Crystal, Symmetry, Case, lab value, Method, Remark, Atomic volume [A^3/atom]
monoclinic FeCd2AgTe4, "Cm, No. 8", -, -, SevenNet-l3i5 (machine-learned potential), -, 34
rhombohedral ScTiLa2O6, "R-3, No. 148", -, -, PBEsol, -, 13
hexagonal RuZrVN3, "P-6, No. 174", -, -, PBEsol, -, 10
WMoGeSi3, Pm, -2% biaxial strain in the (001) plane, -, PET-MAD-S 1.6 (machine-learned potential), -, 13
cubic BiNa3, -, -, -, PBEsol, -, 27
orthorhombic ordered Ni2Ge0.25Si0.75, "Imm2, No. 44", at 2 gigapascals, -, MACE-MPA-0 (machine-learned potential), -, 11
HfMo2TiO8, P2/m, +1.5% uniaxial strain along [001], -, SevenNet-l3i5 (machine-learned potential), -, 12
MgB2C2, P-3m1, -, -, revPBE, -, 8
orthorhombic ordered InTe0.5S0.5, "Fmmm, No. 69", -, -, rSCAN, -, 30
hexagonal ordered Ta0.5Nb0.5N, "P-6m2, No. 187", "ε_[11-20] = +3%, uniaxial", -, LDA, -, 11
hexagonal KGeAsCl2, "P-6m2, No. 187", at 3 gigapascals, -, PBE, -, 27
cassiterite (SnO2), -, "ε_[001] = +1.5%, uniaxial", unstrained SnO2 (P42/mnm): volume = 11.97 Å³/atom (diffraction), PBE, -, 13
LiBiZr2O6, Pmm2, -, -, LDA, -, 14
tetragonal Pb2LuAsO6, "P4/mmm, No. 123", -, -, MACE-MPA-0 (machine-learned potential), -, 14
monoclinic WSi3O8, "C2, No. 5", -, -, LDA, doubtful: it relaxed to a cell whose proportions differ from the given one's by over 8%, 13
monoclinic Mo2WNb, "Pm, No. 6", ε_biax = -3% in the (001) plane, -, PET-OMAD-S (machine-learned potential), -, 16
rhombohedral ordered Mg0.4Cd0.6O, "R3m, No. 160", -, -, PBEsol, -, 14
trigonal ordered Mg0.25Zn0.75O, "P3m1, No. 156", ε_biax = -1% in the (0001) plane, -, PBEsol+D3, -, 12
Mo3SnS5Se3, P3m1, -, -, PBE+D3(BJ), -, 19
tetragonal ordered Zr0.5Ti0.5S2, "I-4m2, No. 119", ε_biax = +2% in the (110) plane, -, PBEsol, -, 22
hexagonal ordered Si0.5Ge0.5, "P6_3/mmc, No. 194", -, -, PBEsol, -, 18
hexagonal PbGaTi6, "P-6m2, No. 187", -, -, PET-OMat-S (machine-learned potential), -, 18
Ti4FeIr2Ni, R-3m, -, -, MACE-MPA-0 (machine-learned potential), -, 14
trigonal ordered Ga0.5Al0.5N, "P3m1, No. 156", -, -, PBE+D3(BJ), -, 11
NbCr3C4, C2/m, no spin, -, PBE, -, 9
trigonal ordered ScIn0.5Ga0.5O3, "P-3m1, No. 164", "ε_[0001] = -1.5%, uniaxial", -, PBE, -, 13
TlInPAs, Pmm2, -, -, PBEsol+D3, -, 27
monoclinic ordered Ge0.75Sn0.25O2, "C2/m, No. 12", -, -, rigid-ion Morse (force field), -, 10
rhombohedral ordered AlAs0.2Sb0.8, "R3m, No. 160", -, -, PET-OMat-S (machine-learned potential), -, 29
monoclinic CuNi4Co3, "P2/m, No. 10", -, -, PBE, -, 11
monoclinic Ti2TaHf3N6, "C2/m, No. 12", ε_biax = -4.5% in the (001) plane, -, r2SCAN, -, 10
GeSi3, P3m1, -, -, PBEsol, -, 21